{"compound": "monoclinic SnGeSeTe", "space_group": "P21/m, monoclinic", "method": "rev-vdW-DF2", "lattice parameter along the a axis [angstrom]": 4.744, "b lattice parameter [angstrom]": 4.144, "c-axis lattice parameter [angstrom]": 11.40, "ρ [g/cm^3]": 5.897, "mean nearest-neighbor separation [angstrom]": 2.734, "angle between the a and c axes of the conventional cell [deg]": 90.63}
{"compound": "rhombohedral V2Sr3O8", "space_group": "R-3m, rhombohedral", "experiment": "a = 5.62, c = 20.113 Å (powder, 295 K, X-ray diffraction)", "method": "HSE06", "lattice parameter along the a axis [angstrom]": 5.643, "c-axis lattice parameter [angstrom]": 20.06, "ρ [g/cm^3]": 4.438, "mean nearest-neighbor separation [angstrom]": 1.878, "distance from oxygen to the closest atom in its first coordination shell [angstrom]": 1.680, "distance from oxygen to the furthest atom in its first coordination sphere [angstrom]": 1.707}
{"compound": "tetragonal W6NbTa", "space_group": "P4/mmm, tetragonal", "system": "(001)-plane biaxial strain: +2%", "method": "r²SCAN", "lattice parameter along the a axis [angstrom]": 4.617, "c-axis lattice parameter [angstrom]": 6.298, "ρ [g/cm^3]": 17.03, "mean nearest-neighbor separation [angstrom]": 2.794, "distance from tungsten to the closest atom in its first coordination shell [angstrom]": 2.793, "distance from tungsten to the furthest atom in its first coordination sphere [angstrom]": 2.795}
{"compound": "monoclinic Al8Pt4IrCo", "space_group": "C2/m, monoclinic", "system": "(010)-plane biaxial strain: -1.6%", "method": "r²SCAN", "lattice parameter along the a axis [angstrom]": 13.64, "b lattice parameter [angstrom]": 4.248, "c-axis lattice parameter [angstrom]": 7.150, "ρ [g/cm^3]": 10.16, "mean nearest-neighbor separation [angstrom]": 2.491, "distance from cobalt to the closest atom in its first coordination shell [angstrom]": 2.523}